Simulation summary

compound & symmetry & case & theory & remark & result & experimental value \\
\hline
TaW & Cmmm, no. 65 & - & LAK & - & density of states within about 0.2 eV of the Fermi energy 0.768 states/eV per atom; Fermi velocity averaged over the Fermi surface 6.010 10⁵ m/s & - \\
γ-CuTi-type TiAg & - & under 1.5 GPa pressure & PBEsol & - & volume per atom 16.4 A^3/atom & TiAg (P4/mmm) at ambient pressure: volume 17.17 Å³/atom (diffraction) \\
Sc$_5$SbSe$_2$Te$_7$ & P3m1, no. 156 & - & rVV10 & - & ΔE$_f$ -1.07 eV atom⁻¹ & - \\
ordered Sc$_{0.5}$In$_{0.5}$N & P3m1, no. 156 & - & PBEsol & - & volume per atom 11.9 A^3/atom & - \\
Ag$_3$CuCo$_2$Sn$_2$ & Amm2, no. 38 & uniaxial [100] strain of +3% & PBEsol & - & a 4.639 angstrom; lattice parameter b 5.643 angstrom; c-axis length 9.662 angstrom; D$_{calc}$ 9.749 g/cm³; mean nearest-neighbour (NN) spacing 2.644 angstrom; minimum first-shell coordination distance d$_{min}$ of Co 2.388 angstrom & - \\
Pb5S2SeTe2 & I4mm & - & MACE-MPA-0 (machine-learned potential) & without LO-TO splitting & ω$_{max}$(Γ) 238 1/cm & - \\
ordered GeS$_{0.25}$Se$_{0.75}$ & Pm, no. 6 & - & rev-vdW-DF2 & - & CBM effective mass 0.24 m0 & - \\
PdPtSi$_2$ & P2$_1$/m, no. 11 & in the unit cell of PdNiSi$_2$ & PBE & - & mean nearest-neighbour (NN) spacing 2.394 angstrom; average nearest-neighbor distance at the 10-coordinate Pt site 2.600 angstrom & - \\
tetragonal SrC2 & I4/mmm & - & PBE & - & volume per atom 19.2 A^3/atom & volume 19.09 Å³/atom (diffraction) \\
ordered Si$_{0.5}$Ge$_{2.5}$N$_4$ & R$\bar{3}$m, no. 166 & under +2.25% shear between [11$\bar{2}$0] and [1$\bar{1}$00] & HSE06@PBE & - & calculated VBM–CBM gap 3.23 eV & - \\
Ba$_2$LaTaO$_6$ & C2/m, no. 12 & - & TPSS & doubtful: it includes the strain energy of another functional's geometry & ΔE$_f$ -3.12 eV atom⁻¹ & - \\
AlBP2 & - & sheet & HSE06@PBE & - & calculated VBM–CBM gap 2.34 eV & - \\